tetragonal Au1 Mg4 Rh1 (P4/mmm) was studied in DFT (PBEsol) (remark: without LO-TO splitting), where its maximum zone-center phonon frequency (no LO-TO splitting) equals 343 cm^-1. orthorhombic N4 Sc1 Zr3 (Cmmm) was studied in hybrid DFT (HSE06), where its formation energy per atom equals -1.9 eV per atom. Within PET-OMAD-S (machine-learned potential), orthorhombic Nb1 Ta2 W3 (Cmm2) is found to have an isotropic shear modulus μ (Hill approximation) of 66.91 GPa, a Young's modulus (Voigt–Reuss–Hill average) of 182.3 GPa, a Poisson's ratio from the Hill-averaged bulk and shear moduli of 0.362, a longitudinal sound velocity vl (polycrystalline) of 4.297 km/s, a polycrystalline transverse sound velocity of 1.998 km/s and an elastic-constant Debye temperature TD of 262.5 K. cubic P1 Pd2 (Fm-3m) was studied in DFT (r2SCAN), where its c44 equals 41.98 GPa, its Poisson's ratio from the Hill-averaged bulk and shear moduli equals 0.391, its longitudinal sound velocity vl (polycrystalline) equals 5.027 km/s, its polycrystalline transverse sound velocity equals 2.124 km/s and its elastic-constant Debye temperature TD equals 287.5 K. cubic In6 O12 Sr4 Te1 (I-43m) was studied in LC-ωPBE (remark: without LO-TO splitting), where its maximum zone-center phonon frequency (no LO-TO splitting) equals 721 cm^-1. Within DFT (PBEsol), cubic Ru1 Te1 Zr1 (F-43m) (uniaxial strain ε = +1.6% along [111]) is found to have a strain energy per atom of 2.688 meV atom⁻¹ and a σ_uniaxial (tensile > 0) of 2.639 GPa. cubic Al1 Cr1 Ni1 Ti1 (F-43m) was studied in DFT (PBEsol), where its N(E) within ~0.2 eV of EF equals 1.470 states/eV per atom, its Fermi-surface average of vF equals 1.261 10⁵ m/s, its degree of spin polarisation around EF equals -78.77 % and its maximum local spin moment equals 1.026 Bohr magnetons. Within BEEF-vdW, cubic Cl3 Mg3 P1 (Pm-3m) (remark: doubtful) is found to have a hole eff. mass (directional harmonic avg.) of 0.751 m_0. rhombohedral BFO (R3c) (-1% (10-10) biaxial strain) was studied in DFT (PBEsol), where its computed band-gap energy equals 0.8 eV. monoclinic Co1 N2 S2 Si2 (C2/m) (pressure: 2 GPa) was studied in revTPSS, where its maximum local spin moment equals 0.977 Bohr magnetons. Within optB88-vdW, tetragonal Cu1 Na2 Rb1 S2 (I4/mmm) is found to have an effective mass of electrons of 0.38 m_0. Within DD-r2SCANH, rhombohedral ordered SnSe0.5S1.5 (R-3m) is found to have a computed band-gap energy of 1.9 eV. Within hybrid DFT (HSE06), cubic Au1 Nb3 (Pm-3n) (-0.5% (110) biaxial strain) is found to have a cell volume per atom of 18 Å³/atom. As measured, unstrained Au1 Nb3 (Pm-3n) has a volume of 17.66 Å³/atom (diffraction). Within DFT (r2SCAN), cubic Al1 Sc2 Tl1 (Fm-3m) (remark: without LO-TO splitting) is found to have a maximum zone-center phonon frequency (no LO-TO splitting) of 239 cm^-1. tetragonal Ag1 Cd1 Ge1 Na1 O4 (I-4) was studied in GW (G0W0@r2SCAN), where its computed minimum vertical band gap equals 2.442 eV. MgLaAuP2 (P3m1) was studied in DFT (r2SCAN) (remark: without LO-TO splitting), where its maximum zone-center phonon frequency (no LO-TO splitting) equals 332 cm^-1.